First-principles data

| Crystal | Space group | System | experimental value | Method | Theoretical E<sub>g</sub> [eV] |
|---|---|---|---|---|---|
| AgMgSn<sub>2</sub>Sr | F222 | - | - | DFT-LDA | 0.00 |
| ScZnAsO | R-3m | on the lattice of YZnAsO | - | HSE | 0.85 |
| B<sub>2</sub>V | R-3m | same cell size and shape as CrB<sub>2</sub> | unstrained B2V (P6/mmm): band gap 0 eV (a metal, no gap) | GGA-PBEsol | 0.00 |
| N<sub>3</sub>Ti<sub>2</sub>Y | P-3m1 | same cell size and shape as YZr<sub>2</sub>N<sub>3</sub> | - | WC | 0.00 |
| AlGa<sub>2</sub>Ti | I-4m2 | same cell size and shape as ZrGa<sub>2</sub>Al | - | HSE | 0.00 |
| F<sub>6</sub>PdTl<sub>2</sub> | Fm-3m | -1.5% uniaxial deformation along [110] | - | HSE03 | 2.69 |
| Ag<sub>5</sub>Ni | Cmmm | +0.75% biaxial strain parallel to (001) | - | r2SCAN+SOC | 0.00 |
| YCuMnGe2 | I-4m2 | - | - | HISS | 0.00 |